compound & symmetry & case & measured & functional & remark & net spin moment [Bohr magnetons per atom] \\
\hline
Fe4PtNi3 & C2/m & - & - & GGA-PBE & - & 1.63 \\
NiAs-type CrTe & - & biaxial ε$_∥$ = -3%, (0001) plane & unstrained CrTe (P63/mmc): saturation moment per atom 1.25 μB (0 K) & WC & - & 1.63 \\
ZrTiFe$_2$H$_2$ & Amm2 & - & - & r2SCAN meta-GGA & doubtful & 0.38 \\
BiFeO$_3$ & R3m & pressure: 16 GPa & BiFeO3 (perovskite): saturation moment per atom 0.01 μB (in a saturating field, 5 K, weak ferromagnetism of canted antiferromagnet, epitaxial film, SQUID magnetometry) & revPBE & - & 0.53 \\
MnCdO$_2$ & P4/mmm & same cell size and shape as MgCdO$_2$ & - & GGA-PBE & - & 1.24 \\
RuCoNi$_3$Al$_5$ & Amm2 & -1.5% strain applied along the [010] axis & - & GGA-PBE & - & 0.10 \\
GdAuGe$_3$ & Cmmm & - & - & PBE+U & - & 0.00 \\
CrNiFe4O8 & Imm2 & - & - & r2SCAN meta-GGA & - & 1.00 \\
MnSnSe$_3$ & R3 & - & - & GGA-PBE & - & 0.69 \\
Na$_4$Cu$_2$CrO$_6$ & Cm & - & - & r2SCAN meta-GGA & - & 0.31 \\
Ti$_2$CuNiAl$_8$ & P4/mmm & - & - & r2SCAN meta-GGA & - & 0.15 \\
CdMnSe$_2$ & R$\bar{3}$m & - & - & RPBE & - & 0.00 \\
MnCoPdNi & Pmm2 & biaxial ε$_∥$ = +1%, (010) plane & - & DFT-LDA & - & 1.47 \\
CaMn$_2$Sb$_2$ & P$\bar{3}$m1 & biaxial ε$_∥$ = -0.8%, (0001) plane & - & r2SCAN meta-GGA & - & 0.00 \\
TiV2NbO8 & Cmmm & -1% uniaxial strain along [100] & - & GGA-PBEsol & - & 0.25 \\
Co$_2$NiCu$_2$ & R3m & - & - & revPBE & - & 0.72 \\
CsCoZn3F9 & P-6c2 & - & - & PBE+U & - & 0.21 \\
MgMnTe$_2$ & P$\bar{4}$m2 & - & - & GGA-PBE & - & 0.00 \\
TiCr$_3$O$_6$ & R3 & - & - & GGA-PBEsol & - & 0.20 \\
CdFe$_2$O$_4$ & I4$_1$/amd & under biaxial strain of +2% in the (001) plane, other dimensions fixed & - & GGA-PBE & - & 0.00 \\
Mn$_2$PdCu$_3$O$_6$ & C2 & - & - & PBE+U & - & 0.64 \\
PdNi & P-6m2 & -0.75% biaxial strain in the (10-10) plane & - & AM05 & - & 0.54 \\
K$_2$Co$_3$ZrF$_{12}$ & R$\bar{3}$m & - & - & r2SCAN meta-GGA & - & 0.17 \\
Nd$_2$NiO$_4$ & Fmmm & - & - & GGA-PBEsol & - & 0.00 \\
Li$_7$Fe$_4$VO$_{12}$ & C2 & - & - & PBE+U & - & 0.00 \\
MgDy & Pm-3m & - & - & GGA-PBE & - & 2.78 \\
ScHf$_2$V & Pmm2 & - & - & GGA-PBE & - & 0.24 \\
Zr$_3$Co$_3$Ge$_2$Si & P$\bar{6}$ & - & - & DFT-LDA & doubtful & 0.00 \\
MnS & P63/mmc & - & - & GGA-PBEsol & not the ground state & 1.02 \\
NiFe & I41/amd & - & Fe0.5Ni0.5 (alloy, Fm-3m): saturation moment per atom 1.69 μB (experimental value quoted from Swartzendruber et al.) & r2SCAN meta-GGA & - & 1.79 \\
HgMnSSe & P3m1 & - & - & GGA-PBEsol & not the ground state & 1.24 \\
ZnMnTe$_2$ & Pmmm & - & - & LAK & - & 0.00 \\